First-principles data

GGA-PBE run on HfTi2C3 [#139] finished: formation energy = -0.88 eV atom⁻¹
HSE06@PBE run on GaBiO3 [#161], -2.25% biaxial strain in the (0001) plane, other dimensions held finished: calculated band-gap energy = 4.26 eV
PW91 run on Si4GeC3 [#215], +1% uniaxial strain along [111] finished: E_strain = 1.245 meV atom⁻¹, stress along the uniaxial loading direction (positive for tension) = 3.079 GPa
GGA-PBE run on W2MoO9 [#65], +3% uniaxial strain along [001] finished: E_strain = 20.17 meV atom⁻¹, stress along the uniaxial loading direction (positive for tension) = 13.70 GPa
rSCAN run on AlGaCu2Se4 [#82] finished: electron band mass = 0.11 m₀
PET-OMAD-S (machine-learned potential) run on TiC [P63mc] finished: lowest optical-branch frequency at the BZ center (negative for an imaginary mode) = -79.54 cm^-1
PET-OMat-S (machine-learned potential) run on Al3Pd5 [#55], +1.5% biaxial strain in the (010) plane finished: atomic volume = 14.9 Å^3/atom
DFT-LDA run on AuO2 [#63], +3% biaxial strain in the (001) plane finished: density of states N(E) averaged over approximately EF ± 0.2 eV = 0.746 states/eV per atom
GGA-PBEsol run on MoNbN2 [#187], on the lattice of WMoN2 finished: density of states N(E) averaged over approximately EF ± 0.2 eV = 0.385 states/eV per atom
GGA-PBE run on Pb5S2Se3 [R-3m], +1% uniaxial strain along [11-20] finished: E_strain = 0.492 meV atom⁻¹, stress along the uniaxial loading direction (positive for tension) = 0.562 GPa
r2SCAN meta-GGA run on hexagonal close-packed Re (remark: without LO-TO splitting) finished: maximum zone-center phonon frequency (no LO-TO splitting) = 114 cm^-1
GGA-PBEsol run on Ga2BaH2 [#164], +3% uniaxial strain along [0001] finished: lowest optical-branch frequency at the BZ center (negative for an imaginary mode) = 95.44 cm^-1
GFN1-xTB (tight binding) run on GeBi2Te4 [#166] finished: lowest optical-branch frequency at the BZ center (negative for an imaginary mode) = -149.2 cm^-1
DFT-LDA run on 1T-TiSe2, +3% biaxial strain in the (0001) plane finished: calculated band-gap energy = 0.00 eV; vs experiment: unstrained TiSe2 (P-3m1): band gap = 0.07 eV
GGA-PBE run on AgSbTi2O6 [#146], -1.5% biaxial strain in the (0001) plane finished: hole conductivity effective mass (directional harmonic mean) = 1.501 m₀, E_strain = 4.375 meV atom⁻¹, mean biaxial stress (tension positive) = -3.252 GPa
RPBE run on Ta2RuFe [P4/mmm], on the lattice of V2RuFe finished: density of states N(E) averaged over approximately EF ± 0.2 eV = 0.687 states/eV per atom, mean carrier speed at the Fermi energy = 4.232 10⁵ m/s, spin polarization near the Fermi level = 41.39 %, maximum local spin moment = 1.147 μ_B
GGA-PBEsol run on YLa [#166] finished: formation energy = 0.00 eV atom⁻¹
GGA-PBE run on Mn3Sc3B [#227] finished: net spin moment = 0.46 μB/atom
PET-OMAD-S (machine-learned potential) run on Zn3Pt4Ge3 [#10] (remark: without LO-TO splitting) finished: maximum zone-center phonon frequency (no LO-TO splitting) = 238 cm^-1
GGA-PBEsol run on Mo6O [#162] finished: formation energy = -0.09 eV atom⁻¹
r2SCAN meta-GGA run on LiNO3 [#167] (remark: doubtful) finished: hole conductivity effective mass (directional harmonic mean) = 3.656 m₀
GGA-PBEsol run on AgLiNa6S4 [#12], +1% biaxial strain in the (010) plane finished: cell length a = 14.18 angstrom, b lattice parameter = 6.732 angstrom, lattice parameter c = 6.445 angstrom, density ρ = 2.291 g/cc, average nearest-neighbor distance = 2.554 angstrom, shortest Na–neighbor distance in the first coordination shell = 2.746 angstrom
GGA-PBEsol run on CuCoTi2 [#123], +1% biaxial strain in the (100) plane finished: density of states N(E) averaged over approximately EF ± 0.2 eV = 1.257 states/eV per atom, mean carrier speed at the Fermi energy = 2.379 10⁵ m/s, spin polarization near the Fermi level = 2.14 %, maximum local spin moment = 0.402 μ_B, E_strain = 0.654 meV atom⁻¹, mean biaxial stress (tension positive) = 0.972 GPa
DFT-LDA run on AlAg2Co [#156], at 5 GPa finished: calculated band-gap energy = 0.00 eV